DFT results

When GaSb-I (under biaxial strain of -1% in the (001) plane) is calculated with optB86b-vdW (remark: without LO-TO splitting), the ω_max(Γ) is 218 cm^-1. Measurements on unstrained GaSb (zinc blende, F-43m) find a highest zone-centre phonon of 225.6 cm⁻¹ (Raman scattering).

We ran PET-OMat-S (machine-learned potential) on Ta₂VRh (#123) (remark: without LO-TO splitting) and found that its ω_max(Γ) is 279 cm^-1.

We ran hybrid DFT (HSE06) on TiCoGe (#189) (under biaxial strain of +3.6% in the (0001) plane) (remark: without LO-TO splitting) and found that its ω_max(Γ) is 315 cm^-1.

We ran HSE06+D3 on AgGaP₂Se₅S (#1) (remark: without LO-TO splitting) and found that its ω_max(Γ) is 548 cm^-1.

When Au₂CrO₂ (#164) (+1% (0001) biaxial strain, out-of-plane dimension fixed) is calculated with CHGNet 0.3.0 (machine-learned potential) (remark: without LO-TO splitting), the ω_max(Γ) is 404 cm^-1.

When TiZn₂Sn (#123) is calculated with DFT (LDA) (remark: without LO-TO splitting), the ω_max(Γ) is 285 cm^-1.

We ran BEEF-vdW on In4Sb3Bi (P-43m) (+4.5% biaxial strain in the (001) plane) (remark: without LO-TO splitting) and found that its ω_max(Γ) is 143 cm^-1.

We ran DFT-PBEsol on ordered In₀.₅Al₀.₅P₀.₅Sb₀.₅ (#160) (+1.2% uniaxial strain parallel to [1-100]) (remark: doubtful: differences from other cells or methods may come from unequal k-meshes, smearings or other settings; without LO-TO splitting) and found that its ω_max(Γ) is 419 cm^-1.

When CdSiF₆ (#148) (under biaxial strain of +1% in the (10-10) plane) is calculated with DFT-PBEsol (remark: without LO-TO splitting), the ω_max(Γ) is 687 cm^-1.

When ordered Cd₀.₂₅Hg₀.₇₅S₀.₂₅Te₀.₇₅ (#38) (+1.6% (001) biaxial strain, out-of-plane dimension fixed) is calculated with DFT (r2SCAN) (remark: without LO-TO splitting), the ω_max(Γ) is 200 cm^-1.

When RbRaF₆ (#200) (-2% uniaxial strain parallel to [001]) is calculated with DFT (r2SCAN) (remark: without LO-TO splitting), the ω_max(Γ) is 314 cm^-1.

We ran PET-MAD-S 1.6 (machine-learned potential) on MgCd₄ZnSe₆ (#156) (remark: without LO-TO splitting) and found that its ω_max(Γ) is 312 cm^-1.